{"formula": "scheelite-type HfSiO4", "sg": "I41/a", "experiment": "HfSiO4 (I41/amd): volume 10.73 Å³/atom (diffraction)", "xc": "DFT (r2SCAN)", "cell volume per atom [Å³ per atom]": 10}
{"formula": "Si: the Si(001) surface with 1 N and 3 O added, structure 7838c1", "xc": "DFT (r2SCAN)", "E − E_start [eV]": -0.71}
{"formula": "Au3In2", "sg": "P-3m1, no. 164", "case": "(10-11) facet", "xc": "r²SCAN+rVV10", "surface formation energy [J m-2]": 1.0}
{"formula": "10 µm of 4H-C, doped to 1e16 cm⁻³", "xc": "PBE bands corrected to HSE06 with PBE electron-phonon scattering, in an energy-diffusion equation", "field giving 10⁴ impact ionizations per electron per centimeter [MV/cm]": 6.29}
{"formula": "O6PbSnTi2", "sg": "P1, no. 1", "xc": "r²SCAN+rVV10", "ΔH_f [eV/atom]": -2.6}
{"formula": "C2Gd2ISc", "sg": "P-3m1, no. 164", "xc": "DFT (r2SCAN)", "density [g/cm³]": 7.06, "cohesive energy [eV/atom]": 5.50}
{"formula": "F6PbSnSr", "sg": "P-1, no. 2", "xc": "r²SCAN+rVV10", "ΔH_f [eV/atom]": -3.1}
{"formula": "CaGe2Ni2", "sg": "I4/mmm, no. 139", "xc": "DFT (r2SCAN)", "cell volume per atom [Å³ per atom]": 16}
{"formula": "CsGdO2", "sg": "R3m, no. 160", "xc": "DFT (r2SCAN)", "largest local moment [μB]": 6.87, "J_s [T]": 0.00, "energy by which FM order is favored over the best competing order [meV per magnetic atom]": -4}
{"formula": "Al8Cu4Lu", "sg": "I4/mmm, no. 139", "xc": "DFT (r2SCAN)", "net spin moment [μB/atom]": 0.0}
{"formula": "Tl2UO4", "sg": "Cmce", "xc": "hybrid DFT (HSE06)", "computed VBM–CBM gap [eV]": 3.3}
{"formula": "N2TeTh2", "sg": "I4/mmm, no. 139", "case": "(001) facet", "xc": "r²SCAN+rVV10", "ionization energy [eV]": 6.0}
{"formula": "C_B(0,0) C_B(1,2) C_N(1,1) C_N(1,2) defect in hBN", "xc": "ΔSCF with r²SCAN", "triplet-state energy [eV]": 1.29}
{"formula": "GeNi4Si", "sg": "P-62m, no. 189", "xc": "DFT (r2SCAN)", "net spin moment [μB/atom]": 0.0}
{"formula": "Al2EuGe2", "sg": "P-3m1, no. 164", "experiment": "saturation moment per atom 1.4 μB (trigonal CaAl2Si2-type, single crystal, 2 K, isothermal magnetization)", "xc": "DFT (r2SCAN)", "remark": "the magnetic order is undecided", "largest local moment [μB]": 6.79, "J_s [T]": 0.73, "abs(P(E_F)) [%]": 72, "energy by which FM order is favored over the best competing order [meV per magnetic atom]": 0.0}
{"formula": "uranyl sulfate (UO2(SO4))", "sg": "P-1, no. 2", "case": "(001) facet", "xc": "HSE06, with the vacuum from r²SCAN+rVV10", "ionization energy (HSE06) [eV]": 10.07, "E_vac − E_CBM (HSE06, most stable face) [eV]": 5.72}